Calculated properties

Mn2O6SnTi (R3, #146), lattice fixed to that of Mn2ZrSnO6 by HSE06 hybrid DFT → computed direct band gap 2.868 eV, max. atomic spin moment m_s 4.571 μ_B
HfO8Si3 (P2/m, #10) by r2SCAN meta-GGA → computed direct band gap 2.383 eV
GaLiO2 (Pna2_1, #33) by mBJ → computed direct band gap 5.277 eV [measured: band gap 5.6 eV (orthorhombic)]
ordered SrHf0.5Zr0.5O3 (P2_1/c, #14), (001) in-plane biaxial strain of +2.4%, no out-of-plane cell relaxation by HSE06@PBE → computed direct band gap 5.525 eV
ordered In0.5Ga0.5Se (P-3m1, #164), biaxial ε_∥ = -1.2%, (0001) plane by DFT-LDA → computed direct band gap 0.643 eV
GeO2 (I4/m) by PBE+D3 → computed direct band gap 2.722 eV [measured: GeO2 (rutile, P42/mnm): band gap 4.68 eV]
defect chalcopyrite In2Se4Zn, biaxial ε_∥ = +0.75%, (001) plane by GLLB-SC → computed direct band gap 2.043 eV [measured: unstrained In2Se4Zn (thiogallate, I-4): smallest direct gap 1.82 eV (300 K, optical)]
KLiHI (P4mm), -1.5% biaxial strain in the (100) plane by MS2 → computed direct band gap 4.345 eV
Br3Cs2I3Zr (R3m, #160), biaxial ε_∥ = +2%, (0001) plane by r2SCAN meta-GGA → computed direct band gap 2.436 eV
SSeZr (C2/m, #12) by optB88-vdW → computed direct band gap 0.683 eV
AsO6PbSb (P312, #149), biaxial ε_∥ = -1%, (0001) plane by HSE06@PBE → computed direct band gap 3.757 eV
ordered Ga0.6Al0.4N (R3m, #160), biaxial ε_∥ = +0.75%, (0001) plane by r2SCAN+rVV10 → computed direct band gap 2.699 eV [measured: Ga0.6Al0.4N (alloy, wurtzite, P63mc): band gap 4.22 eV (film, 295 K, optical transmission)]
MgZnSe2 (P63mc), +1.2% biaxial strain in the (0001) plane by PBE0@PBE → computed direct band gap 3.414 eV
tetragonal LaOCl (P4/nmm), +3% biaxial strain in the (001) plane by GW (G0W0 from PBE) → computed direct band gap 7.008 eV
SnSi3C4 (P-43m), -0.5% biaxial strain in the (111) plane by DFT (PBE) → computed direct band gap 1.783 eV
rock-salt SrS (Fm-3m), at 6 GPa by HSE06@PBE → computed direct band gap 3.860 eV [measured: SrS (NaCl structure, Fm-3m) at ambient pressure: smallest direct gap 4.83 eV (2 K, at X)]